Q: What does GGA-PBE give for a 2D form of GaIn₃Te₄ (under an in-plane biaxial strain of +3%) (remark: doubtful)?
A: The energy relative to the unstrained cell is 10.57 meV/atom.

Task: estimate the r²SCAN result for MgReS₆Sr₂ (space group I4/m).
Answer: formation energy -1.28 eV/atom

Q: What does CHGNet 0.3.0 (machine-learned potential) give for half-Heusler PtSbY?
A: The lowest optical phonon at the zone centre (negative if imaginary) is 98.70 cm⁻¹.

Task: estimate the MACE-MPA-0 (machine-learned potential) result for AlGaInN₃ (space group Cmc2₁).
Answer: formation energy -0.63 eV/atom

Task: estimate the RPBE result for NiAs-type MnSb (space group P6₃/mmc) (opposite spins on successive (0001) layers).
Answer: volume 21.1 Å³/atom
Measurements on MnSb (P63/mmc) find a volume of 21.57 Å³/atom (diffraction).

Q: What does GGA-PBEsol give for NaNbO₂ (space group P6₃/mmc)?
A: The lattice constant a is 2.946 Å, the lattice constant c is 11.51 Å, the density is 5.674 g/cm³ and the mean distance to the nearest neighbour is 2.184 Å.
Measurements on it find a = 2.955, c = 11.647 Å (diffraction).

Task: estimate the TASK result for cubic BaO₃Ti (space group Pm3̄m) (ε_[001] = +2%, uniaxial).
Answer: calculated band gap 2.40 eV
When unstrained BaO3Ti (Pm-3m) is measured, the band gap is 3.41 eV (thermal gap from high-temperature equilibrium conductivity (above 600 C), conductivity minimum vs PO2).

Task: estimate the GGA-PBE result for AlBiO₆ScY (space group R3).
Answer: density 6.072 g/cm³, mean distance to the nearest neighbour 2.050 Å, lattice constant a 5.573 Å, lattice constant c 14.21 Å and mean distance from the Y site to its 6 nearest neighbours 2.270 Å

Task: estimate the rev-vdW-DF2 result for PbS₂Zn (space group R3m).
Answer: calculated smallest direct gap 1.577 eV

Task: estimate the r²SCAN result for wurtzite TeZn (ε_[0001] = -3%, uniaxial).
Answer: energy relative to the unstrained cell 8.070 meV/atom and uniaxial stress, positive in tension -2.883 GPa

Q: What does GGA-PBEsol give for Ba₂O₆PbZr (space group Fm3̄m)?
A: The volume is 15.1 Å³/atom.

Task: estimate the SevenNet-l3i5 (machine-learned potential) result for PtCoGeSi (space group Pmc21) (-4.5% uniaxial strain along [100], other dimensions held).
Answer: energy relative to the unstrained cell 15.34 meV/atom and uniaxial stress, positive in tension -7.971 GPa

Task: estimate the r²SCAN result for Cu₂IrNi₂ (space group I4/mmm).
Answer: calculated band gap 0.00 eV

Q: What does PBE+D3(BJ) give for S₄TiZr (space group P3m1) (+1.5% strain along the [112̄0] axis, no transverse cell relaxation) (remark: doubtful: the gap is so narrow that the bands may be inverted)?
A: The mean electron effective mass is 1.02 m_e.

Q: What does GGA-PBEsol give for InGa3N4 (space group Pm)?
A: The lattice constant a is 5.321 Å, the lattice constant b is 3.260 Å, the lattice constant c is 5.685 Å, the density is 6.399 g/cm³, the mean distance to the nearest neighbour is 1.962 Å and the β of the conventional cell is 90.12 °.

Q: What does GGA-PBE give for Ru₂TaTi (space group Fm3̄m)?
A: The mean Fermi velocity is 3.420 10⁵ m/s.